First-principles data

## SnMgSeTe in P6<sub>3</sub>mc, hexagonal
rev-vdW-DF2 results
direction-averaged hole mass m<sub>h</sub> (harmonic mean): 0.470 m0

## Ce2STeH2 in P-3m1
MS1 results
electronic DOS in a window of about ±0.2 eV centered on the Fermi energy: 1.777 states/eV per atom
degree of spin polarisation around E<sub>F</sub>: 100 %
max. atomic spin moment m<sub>s</sub>: 0.888 Bohr magnetons

## C<sub>2</sub>H<sub>8</sub>N<sub>2</sub> in P2<sub>1</sub>/c, monoclinic, 2 GPa
TASK results
electron band mass: 0.61 m0

## CdLi<sub>2</sub>GeS<sub>3</sub>Te in Cm, monoclinic
evGW0@r2SCAN results
theoretical band gap: 3.02 eV

## PtIrCu<sub>2</sub>Al<sub>2</sub> intermetallic in Fmm2, orthorhombic
r2SCAN results
electronic DOS in a window of about ±0.2 eV centered on the Fermi energy: 0.470 states/eV per atom

## strontium niobium nitride (Sr<sub>2</sub>NbN<sub>3</sub>) in C2/c, monoclinic, (001) in-plane biaxial strain of +1%
PBEsol results
V/N: 17.5 A^3/atom

## BaCaCo2O8 in C2, on the lattice of BaCaIr2O8
PBEsol results
electronic DOS in a window of about ±0.4 eV centered on the Fermi energy: 0.814 states/eV per atom
degree of spin polarisation around E<sub>F</sub>: -0.40 %
max. atomic spin moment m<sub>s</sub>: 1.199 Bohr magnetons

## MoAu<sub>2</sub> intermetallic in Cmcm, orthorhombic, in the MoPd<sub>2</sub> lattice
PBEsol+DMFT results
largest paramagnetic-state d-shell local moment at long times: 0.237 Bohr magnetons
instantaneous d-shell moment (maximum over sites): 1.808 Bohr magnetons
quasiparticle mass enhancement 1/Z: 1.152

## Zn<sub>2</sub>HgMgTeSe<sub>3</sub> in P1, triclinic
HSE12s results
remark: doubtful: it includes the strain energy of another functional's geometry
total energy with respect to the Cm configuration with 67% unlike-atom pairs: -4.688 meV per atom

## beryllium mercury zinc telluride (Be<sub>2</sub>Hg<sub>2</sub>ZnTe<sub>5</sub>) in I-4m2, tetragonal
r2SCAN results
electron band mass: 0.11 m0

## L10 FeNi in P4/mmm, tetragonal, +2.25% [100]/[001] shear strain
rev-vdW-DF2+SOC results
electronic DOS in a window of about ±0.2 eV centered on the Fermi energy: 0.646 states/eV per atom
max. atomic spin moment m<sub>s</sub>: 2.493 Bohr magnetons
maximum on-site orbital magnetic moment (absolute value): 0.047 Bohr magnetons
experiment: unstrained FeNi (alloy, Fm-3m): ordered moment 2.6 μB (for Fe, neutron diffuse scattering)

## Cu<sub>6</sub>Ga intermetallic in R-3m, rhombohedral
r2SCAN results
K<sub>0</sub>: 154 GPa

## TiTaCu<sub>5</sub>Pt intermetallic in Pmm2, orthorhombic
PBEsol results
V/N: 13.4 A^3/atom

## Cu2MnSn in Fm-3m, spins parallel
PBEsol results
a: 6.126 Å
ρ: 8.690 g/cm^3
average distance from each atom to its closest neighbor: 2.653 Å
experiment: Cu2MnSn (Fm-3m): a = 6.17 Å

## neptunium platinum germanide (NpPt<sub>2</sub>Ge<sub>2</sub>) in I4/mmm, tetragonal
PBEsol results
remark: not the ground state
ρ: 14.41 g/cm^3
average distance from each atom to its closest neighbor: 2.590 Å
a: 4.103 Å
unit-cell parameter c: 10.57 Å
average of the 4 shortest interatomic distances from the Pt site: 2.509 Å

## AlAuGeSe<sub>4</sub> in I-4, tetragonal
PBEsol results
lowest optical phonon frequency at Γ (imaginary shown as negative): 36.66 cm⁻¹

## C<sub>4</sub>H<sub>4</sub>TlI<sub>3</sub>N<sub>2</sub> in P-1, triclinic, uniaxially strained by +0.75% along [010]
PBE0+SOC results
theoretical band gap: 3.40 eV

## Ga6As3P2Sb in Cm
r2SCAN results
theoretical lowest direct band-gap energy E<sub>dir</sub>: 0.728 eV

## Nb<sub>6</sub>InGa intermetallic in Pm-3, cubic
PBEsol+DMFT results
largest paramagnetic-state d-shell local moment at long times: 0.204 Bohr magnetons
instantaneous d-shell moment (maximum over sites): 1.746 Bohr magnetons
quasiparticle mass enhancement 1/Z: 1.142

## In3Al4P4As3 in R3m
MACE-MPA-0 (machine-learned potential) results
K<sub>0</sub>: 75 GPa

## magnesium vanadium oxide (MgV<sub>2</sub>O<sub>4</sub>) in I4<sub>1</sub>/amd, tetragonal, 10 GPa
r2SCAN results
volume change: -4.716 %

## nickel molybdenum chloride (NiMoCl<sub>6</sub>) in R-3, rhombohedral
r2SCAN results
shear modulus (VRH average): 28.32 GPa
Young's modulus (Voigt–Reuss–Hill average): 68.12 GPa
C<sub>11</sub>: 66.43 GPa
C<sub>12</sub>: 12.82 GPa
C<sub>13</sub>: 25.63 GPa
C<sub>33</sub>: 91.51 GPa

## RhPdNi2Si2 in P4mm, on the lattice of RhPdNi2Ge2
PBEsol results
electronic DOS in a window of about ±0.2 eV centered on the Fermi energy: 0.362 states/eV per atom

## GeSb<sub>6</sub>S<sub>10</sub> in R-3m, rhombohedral, 1.5 GPa
r2SCAN+rVV10 results
V/N: 22.9 A^3/atom

## zirconium aluminum gallium nitride (Zr<sub>6</sub>AlGa<sub>2</sub>N<sub>3</sub>) in C2/m, monoclinic
HISS+SOC results
theoretical band gap: 0.00 eV

## NaLi3Au4Br8 in R-3m
HSE06 results
theoretical lowest direct band-gap energy E<sub>dir</sub>: 4.031 eV

## SrIn intermetallic in Pm-3m, cubic
PBEsol results
longitudinal acoustic velocity (polycrystalline average): 3.325 km/s
polycrystalline shear wave velocity: 1.950 km/s
θ<sub>D</sub>^el: 202.7 K

## NiPtOCl2 in C2/c
PBEsol results
lowest optical phonon frequency at Γ (imaginary shown as negative): 87.15 cm⁻¹

## strontium magnesium sulfide (Sr<sub>2</sub>MgS<sub>3</sub>) in P-3m1, trigonal
PET-OMAD-S (machine-learned potential) results
lowest optical phonon frequency at Γ (imaginary shown as negative): 89.93 cm⁻¹

## MgNiGa<sub>5</sub> intermetallic in P4/mmm, tetragonal
PBEsol results
ρ: 6.315 g/cm^3
average distance from each atom to its closest neighbor: 2.576 Å
a: 4.136 Å
unit-cell parameter c: 6.633 Å
average of the 14 shortest interatomic distances from the Mg site: 2.948 Å

## La<sub>2</sub>Mg<sub>2</sub>Sb<sub>2</sub>O in I4/mmm, tetragonal
r2SCAN results
formation enthalpy: -1.53 eV/atom

## RuIr in P-3m1
vdW-DF results
average electron speed at the Fermi level: 4.805 10⁵ m/s